First-principles data

* rock-salt ScN (space group Fm-3m): optB88-vdW volume 11.4 Å³ per atom [measured: volume 11.39 Å³/atom (diffraction)]
* GaInN2 (space group No. 156), [0001] axis strained uniaxially by +1.2%: AM05 volume 13.5 Å³ per atom
* PdMoGe (space group No. 189), +3% equibiaxial strain in (10-10): PET-OMat-S (machine-learned potential) volume 15.9 Å³ per atom
* RuSnAs2 (space group No. 160), at 2 gigapascals: TPSS volume 23.7 Å³ per atom
* Mo3NbN4 (space group No. 187), +2% equibiaxial strain in (10-10): PET-OMat-S (machine-learned potential) volume 10.6 Å³ per atom
* In4PAs3 (space group No. 160), [11-20] axis strained uniaxially by +2.4%: MACE-MPA-0 (machine-learned potential) volume 29.1 Å³ per atom
* PdPtSi2 (space group No. 31): PET-MAD-S 1.6 (machine-learned potential) volume 14.9 Å³ per atom
* CuAl (space group No. 166): PW91 volume 13.7 Å³ per atom [measured: CuAl (C2/m): volume 14.03 Å³/atom (diffraction)]
* NbTiO4 (space group No. 65): PBE volume 11.3 Å³ per atom
* Cu4Ag2Ni (space group No. 107), at 16 gigapascals: PET-OMat-S (machine-learned potential) volume 12.1 Å³ per atom
* WO3 (tungstia) (space group No. 63): PBEsol volume 14.0 Å³ per atom [measured: WO3 (P21/c): volume 13.24 Å³/atom (diffraction)]
* Fe2MoHfSb2 (space group No. 160): PET-OMAD-S (machine-learned potential) volume 17.2 Å³ per atom
* Co3CdMg2O6 (space group No. 156): PBE volume 10.2 Å³ per atom
* LiAlCo4Se8 (space group F-43m): r²SCAN volume 18.7 Å³ per atom
* wurtzite indium monophosphide (space group No. 186): PET-MAD-S 1.6 (machine-learned potential) volume 25.7 Å³ per atom [measured: InP (F-43m): volume 25.27 Å³/atom (diffraction)]
* NbTaLi2O6 (space group No. 5), +1.5% equibiaxial strain in (001): PBE volume 13.0 Å³ per atom